Simulation summary

Compound  Symmetry  System  Theory  Remark  Result  measured
MgTiO3  Pm-3m  -  PBEsol  doubtful  lowest optical phonon at the zone centre (negative if imaginary) -248.4 cm⁻¹  -
rhombohedral LiHNb₂O₆  R3  under an applied pressure of 6 GPa  WC  doubtful  electron effective mass 1.49 electron masses  -
orthorhombic Al₃P₂As  Imm2  -  r2SCAN+D3(BJ)-ATM  -  bulk modulus 88 GPa  -
monoclinic Sn₃BaO₄  Cm  under an applied pressure of 2 GPa  PBEsol  -  hole mass (harmonic mean over directions) 1.075 m_e  -
orthorhombic SnPbO₃  Amm2  ε_biax = +1.5% in the (010) plane  LDA  -  lowest optical phonon at the zone centre (negative if imaginary) -76.40 cm⁻¹  -
AlBP2  C2/m  -  LDA  -  theoretical band gap 0.00 eV  -
orthorhombic Rb₅Cl₃Br₂  Immm  ε_biax = -0.5% in the (001) plane  HSE06@PBE  -  theoretical smallest direct gap 5.696 eV  -
RuNbSb half-Heusler  -  -  GW (G₀W₀@PBE)  -  theoretical band gap 0.53 eV  -
Sn2Si4C5Ge  Pm  -1.2% uniaxial strain along [100]  r2SCAN  -  lattice constant a 4.540 Å; lattice constant b 3.193 Å; lattice constant c 10.90 Å; density 5.069 g/cm³; mean distance to the nearest neighbour 1.985 Å; shortest distance from Sn to its first shell of neighbours 2.118 Å  -
InAlPAs  R3m  -  PBEsol  -  lattice constant a 4.075 Å; lattice constant c 20.10 Å; density 4.270 g/cm³; mean distance to the nearest neighbour 2.472 Å; shortest distance from As to its first shell of neighbours 2.445 Å; longest distance from As to its first shell of neighbours 2.567 Å  -
tetragonal NbTi₃ZrN₅  I4mm  ε_biax = -3% in the (001) plane  PW91  -  theoretical band gap 0.00 eV  -
rhombohedral InLiCl₄  R-3m  -  PBE+D3(BJ)  -  formation energy -1.25 eV per atom  -
tetragonal ZnSnO₂  P4mm  -  vdW-DF-cx  without LO-TO splitting  highest zone-center phonon 512 cm⁻¹  -
Cs5RbF6  P-3m1  -  PBEsol  -  elastic constant C13 20.56 GPa; elastic constant C33 36.84 GPa; elastic constant C44 14.64 GPa  -
orthorhombic AlScYN₃  Imm2  +3.6% [001] uniaxial strain  LDA  doubtful: the gap is so narrow that the bands may be inverted  electron effective mass 0.29 electron masses  -
trigonal AlGaInSb₃  P3m1  -  PBE  -  lowest optical phonon at the zone centre (negative if imaginary) 37.62 cm⁻¹  -
trigonal Zn₅Mg₃O₈  P3m1  P3m1-ordered, unlike-pair fraction 12%  PBEsol  -  energy relative to the P3m1 order with 38% unlike pairs 3.023 meV/atom  -
zinc-blende TaC  -  -  WC  -  density of states within about 0.2 eV of the Fermi level 0.362 states/eV per atom; mean Fermi velocity 6.906 10⁵ m/s  -
hcp Li  P6₃/mmc  -  PET-OMAD-S (machine-learned potential)  -  volume 20.3 Å³ per atom  volume = 21.34 Å³/atom (78 K, diffraction)
monoclinic V₂TiRuO₈  Cm  at the lattice parameters of HfTiV₂O₈  PBEsol  -  magnetic moment 0.03 μB per atom  -
rhombohedral WTaCN  R3m  -  MACE-MPA-0 (machine-learned potential)  -  volume 10.7 Å³ per atom  -
orthorhombic Al₄P₃As  Amm2  at the lattice parameters of Al₄P₃Sb  PET-OMAD-S (machine-learned potential)  -  lowest optical phonon at the zone centre (negative if imaginary) 84.97 cm⁻¹  -
monoclinic NiIrRu₂Si₈  P2/m  -  SCAN  -  theoretical band gap 0.00 eV  -
cubic AgLi  Pm-3m  at the lattice parameters of MgAg  AM05  doubtful  mean Fermi velocity 9.173 10⁵ m/s  -
WMo3SSe7  -  sheet, +2% biaxial strain in its plane  r2SCAN  doubtful  ionization energy 5.66 eV  -
HgPbSe₂  -  ultrathin sheet  HSE03  doubtful  ionization energy 6.29 eV  -
trigonal ZrTe₂  P-3m1  ε_biax = +0.75% in the (0001) plane  PBE+D3(BJ)  -  strain normal to the (0001) plane -0.318 %  -
Fe  Fm-3m  +4.5% biaxial strain in the (110) plane  MEAM (force field)  -  volume 12.2 Å³ per atom  unstrained Fe (Fm-3m): volume = 11.58 Å³/atom (diffraction)
tetragonal BeO  P4₂/mnm  -  PBEsol+D3  -  volume 7.1 Å³ per atom  volume = 6.97 Å³/atom (diffraction)
monoclinic SnGeS₂  Cm  ε_biax = -1.5% in the (001) plane  LDA  -  energy relative to the unstrained cell 2.588 meV/atom; mean in-plane stress, positive in tension -1.256 GPa  -
tetragonal WPbSe₄  I4₁/a  -  PET-OMAD-S (machine-learned potential)  -  elastic constant C44 9.10 GPa; Poisson's ratio (Hill average) 0.380; longitudinal speed of sound in a polycrystal 2.663 km/s; transverse speed of sound in a polycrystal 1.172 km/s; elastic Debye temperature 129.9 K  -
ZnCdSeTe  P3m1  -1% biaxial strain in the (11-20) plane  PBEsol  -  lattice constant a 4.262 Å; lattice constant c 21.02 Å; density 5.734 g/cm³; mean distance to the nearest neighbour 2.560 Å; shortest distance from Cd to its first shell of neighbours 2.604 Å; longest distance from Cd to its first shell of neighbours 2.789 Å  -